Crystal, Symmetry, Case, measured, Functional, Theoretical width of the largest electronic gap close to EF [eV], Theoretical energy gap between occupied and unoccupied states [eV]
beta-beryllium monoxide, -, -, "BeO (wurtzite, P63mc): band gap 10.6 eV", HSE06 hybrid DFT, 9.178, 9.178
ordered In0.75Ga0.25Te0.5Se0.5, "R3m, rhombohedral", "neutral selenium-on-tellurium antisite (Se_{Te}) (site 1 of 2), 32-atom supercell", -, TPSSh, 0.517, 0.517